DFT results

Q: What does RPBE give for a (001)-oriented monoclinic Ag2CO3 surface (t_film = 10.0 Å) (remark: doubtful: it includes the strain energy of another functional's geometry)?
A: The surface energy is 0.23 J/m2.

Q: What does GGA-PBEsol give for a (001)-oriented orthorhombic BaBr2 surface (t_film = 9.9 Å)?
A: The electron affinity is 1.96 eV.

Task: estimate the GGA-PBEsol result for a (110)-oriented orthorhombic HfTiGe2Si2 surface (F222, orthorhombic) (t_film = 4.3 Å).
Answer: mean distance to the nearest neighbour 2.456 Å, distance between the film's outermost nuclei 2.898 Å and shortest distance between two atoms 2.415 Å

Q: What does PBE+D3(BJ) give for a two-dimensional (2D) nanosheet of tetragonal CdCl2 (P-4m2, tetragonal) (1-layer slab)?
A: The electron affinity is 4.27 eV.

Q: What does PET-OMat-S (machine-learned potential) give for a (100)-oriented orthorhombic Hg5S2Se2Te surface (Imm2, orthorhombic) (t_film = 8.7 Å)?
A: The surface energy is 0.11 J/m2.

Q: What does GGA-PBE give for tetragonal AlGaSb2 (P-4m2, tetragonal)?
A: The bulk modulus is 47 GPa.

Q: What does rev-vdW-DF2 give for Pb5SSe4 (Immm)?
A: The calculated widest gap near the Fermi level is 0.383 eV and the calculated gap between filled and empty levels is 0.383 eV.

Q: What does GGA-PBE give for a neutral monovacancy in t-Te (supercell size: 27 atoms, reference: pure elements) (remark: doubtful)?
A: The formation energy is 0.74 eV.
In the lab, Te (P3121) shows a vacancy formation energy of 0.8 eV (single crystal, approximate, from quenched-in acceptor concentration attributed to vacancies, quenching).

Q: What does GGA-PBE give for a B-for-Ge substitution in beta-Ge3N4 (1 in every 12 substituted) (remark: doubtful: the moment doesn't fit the electron count, so bands are partly filled on this k-mesh)?
A: The net spin moment of the cell is 0.853 μB and the largest spin moment on one atom is 0.180 μB.

Task: estimate the GGA-PBEsol result for trigonal HfNb2 (P-3m1, trigonal).
Answer: lowest optical phonon at the zone centre (negative if imaginary) 34.32 cm⁻¹

Task: estimate the RPBE result for a (001)-oriented MnP-type NiSi surface (t_film = 5.5 Å).
Answer: density of states within about 0.2 eV of the Fermi level 0.582 states/eV per atom

Task: estimate the HSE result for a (001)-oriented rock salt CaS surface (Fm-3m, cubic) (t_film = 11.3 Å).
Answer: ionization potential 5.46 eV

Q: What does GGA-PBE give for a neutral O vacancy (site 4 of 4) in rhombohedral MgZn2O3 (R3, rhombohedral) (calculated in a cell of 24 atoms)?
A: The calculated widest gap near the Fermi level is 1.642 eV and the calculated gap between filled and empty levels is 1.642 eV.
When MgZn2O3 (alloy, P63mc) is measured, the band gap is 3.99 eV (film, optical transmission).

Task: estimate the PBE+D3(BJ) result for monoclinic In4Se3S (C2/m, monoclinic).
Answer: calculated smallest direct gap 0.462 eV

Task: estimate the r²SCAN result for SrBiO2Cl (Cmcm) (remark: doubtful: it includes the strain energy of another functional's geometry).
Answer: formation energy -2.22 eV/atom

Q: What does GGA-PBEsol give for a neutral S vacancy in rhombohedral Mn2SSe (R-3m, rhombohedral) (calculated in a cell of 28 atoms)?
A: The mean outward shift of the defect site's first shell of neighbours is -0.181 Å and the largest shift of a host atom is 0.184 Å.